## Ba₃SrNb₂O₉ (No. 164)
r2SCAN results
formation energy: -3.19 eV/atom

## Bi2Sn2Te5 (P-3m1)
HSE06 results
formation energy: -0.27 eV/atom

## SrW₄O₁₂ (No. 229)
r2SCAN+rVV10 results
formation energy: -2.52 eV/atom

## Y₂N (No. 166)
rev-vdW-DF2 results
formation energy: -1.22 eV/atom

## AgSe2 (Pnnm)
r2SCAN results
formation energy: -0.09 eV/atom

## RbCO2N4 (C2/c)
HSE06 results
formation energy: -0.10 eV/atom

## Y3RuI3 (P21/m)
r2SCAN results
formation energy: -1.15 eV/atom

## ScNi₄Sn (No. 216)
r2SCAN results
formation energy: -0.38 eV/atom

## NdGaTe₂ (No. 166)
r2SCAN+rVV10 results
formation energy: -1.07 eV/atom

## Li₄BiInO₆ (No. 5)
r2SCAN results
formation energy: -1.77 eV/atom

## LaCoN₃ (No. 12)
r2SCAN results
formation energy: -0.61 eV/atom

## Heusler Co₂TiAl (No. 225)
r2SCAN results
formation energy: -0.60 eV/atom
experiment: formation enthalpy -220 kJ/mol, or -0.57 eV/atom (powder, 298 K, high-temperature direct synthesis calorimetry)

## IrCu₂Ga₇ (No. 128)
r2SCAN results
formation energy: -0.20 eV/atom

## tetragonal SrHfO3 (I4/mcm)
r2SCAN results
formation energy: -3.65 eV/atom
experiment: SrHfO3 (Pnma): formation enthalpy -426.26 kcal/mol (298 K)

## AgZnMn₄Se₈ (No. 216)
r2SCAN results
formation energy: -0.68 eV/atom

## ordered Ga₀.₅Al₀.₅N (No. 156)
r2SCAN+rVV10 results
formation energy: -1.19 eV/atom

## Os₃Si₇ (No. 229)
r2SCAN results
formation energy: -0.24 eV/atom

## antiperovskite MgNi₃C
r2SCAN results
formation energy: -0.11 eV/atom

## AgAl5S8 (F-43m)
r2SCAN+rVV10 results
formation energy: -1.14 eV/atom

## Sr₂CaRh (No. 63)
LDA results
formation energy: -0.23 eV/atom

## pyrochlore Y₂Pt₂O₇
r2SCAN results
formation energy: -2.25 eV/atom

## half-Heusler ScNiSb (No. 216)
r2SCAN+rVV10 results
formation energy: -0.99 eV/atom

## AgHgAsO₄ (No. 43)
r2SCAN results
formation energy: -0.87 eV/atom

## CuMg₂GaS₄ (No. 31)
r2SCAN results
formation energy: -1.16 eV/atom